Computed values

HSEsol predicts that Ga2AlAs3 in P3m1 has an electronic dielectric constant of 9.89, a lowest optical phonon frequency at Γ of 60 cm^-1 and a highest optical phonon frequency for q → 0 including the nonanalytic term of 393 cm^-1.

PBEsol predicts that the (11-5) surface of Cs3Ag2 in C2/m has an E_surf of 0.15 J m⁻².

r2SCAN predicts that Os2TaAl in #225 has a net magnetic moment μ of 0.00 μB/atom.

strained cells' stresses (r2SCAN) gives Ag2Sn2Ge3P6 in #121 (temperature: 300, bands: hse06, carriers: holes, doping: 19) a longitudinal modulus CL as entered in AMSET of 98 GPa.

AMSET (on r2SCAN's bands) predicts that BaAs2O6 in #162 (wavelength: 193, thickness: 2000, diameter: 80, bias: 5, gap: HSE06, bands: semilocal) has an electron mobility in the photodiode of 29.8 cm²/Vs and a photodiode hole mobility μh of 1.4 cm²/Vs.

r2SCAN gives fluorite-type barium difluoride a volume per atom of 19.8 Å3/atom. When it is measured, the volume is 19.86 Å³/atom (diffraction).

r2SCAN predicts that Sc4GaO in #63 has a net magnetic moment μ of 0.00 μB/atom.

phonons alone in PBEsol, at 300 K gives NbSiB in Cmcm an electron mean free path λ (300 K) of 27.5 nm.

Boltzmann equation in r2SCAN predicts that LaSnSbO6 in #149 (temperature: 300, grain: 20) has an orientation-averaged phonon thermal conductivity at room temperature from r²SCAN Boltzmann transport calculations of 8.42 W/(m·K), a κ_lat along the lowest-conductivity axis (T = 300 K, BTE, r²SCAN) of 6.58 W/(m·K), a κL anisotropy (max/min) at room temperature from the r²SCAN phonon BTE of 1.42, a mean relative phonon linewidth at room temperature (BTE, r2SCAN) of 1.04 %, a ratio of coherence conductivity κc to total lattice thermal conductivity κL at room temperature (BTE with the r2SCAN functional) of 2.26 % and a r²SCAN κl,avg at room temperature and grain size d = 20 nm of 3.5 W/(m·K).

r2SCAN gives the (0001) facet of Cs2WO3S in #147 an E_surf of 0.09 J m⁻².

r2SCAN gives Y3S4 in I4/mmm (spin-orbit: if heavy) a r2SCAN square-wire resistivity ρ (w = 8 nm, T = 300 K, any SOC correction included) of 45.8 μΩ·cm.

r2SCAN predicts that the (114) facet of ZrCr2 in #141 has a work function Φ of 3.61 eV.

r2SCAN+rVV10 predicts that MgRhBi in #216 has a density of 8.80 g/cm³, a formation energy ΔEcp relative to the most competing phases of 45 meV atom⁻¹, a cohesion energy of 3.72 eV per atom and a DOS at the Fermi level of 0.58 per eV per atom.

r2SCAN+rVV10 predicts that MgSn4Te5 in #87 has a bulk elastic modulus of 46 GPa.

r2SCAN gives the (112) facet of LiRhPdSb in #129 an E_surf of 0.97 J m⁻².

Boltzmann equation in r2SCAN+rVV10 predicts that beryllium selenate in #82 (temperature: 300) has a direction-averaged lattice thermal conductivity κL at room temperature from dispersion-corrected r2SCAN of 19.7 W/(m·K), a κ_lat along the lowest-conductivity axis (T = 300 K, BTE, r²SCAN) of 17.58 W/(m·K), a κL anisotropy (max/min) at room temperature from the r²SCAN phonon BTE of 1.18, a mean relative phonon linewidth at room temperature (BTE, r2SCAN) of 0.96 % and a ratio of coherence conductivity κc to total lattice thermal conductivity κL at room temperature (BTE with the r2SCAN functional) of 0.53 %.

r2SCAN predicts that the (11-2) facet of CsTlZnSiTe4 in #15 has an E_surf of 0.13 J m⁻².

r2SCAN predicts that CuAu2TaTe4 in #86 has a volume per atom of 30.1 Å3/atom.

DD-r2SCANH with spin-orbit coupling gives Zn4PdO5 in #131 a calculated band gap Eg of 2.21 eV.

r2SCAN gives CoOs2As4P2 in P-1 a volume per atom of 15.7 Å3/atom.

PBEsol predicts that Ti4NbN4 in #87 has a volume per atom of 10.4 Å3/atom.

HSE06 predicts that wurtzite aluminium nitride in #186 has a volume per atom of 10.4 Å3/atom. Experimentally, it has a volume of 10.43 Å³/atom (diffraction).

r2SCAN predicts that Sc3Hf4Ir4Pt3Sb7 in #160 has a density of 11.48 g/cm³, a formation energy ΔEcp relative to the most competing phases of 8 meV atom⁻¹ and a cohesion energy of 5.95 eV per atom.

r2SCAN predicts that CaZn2 in #194 has a volume per atom of 19.4 Å3/atom.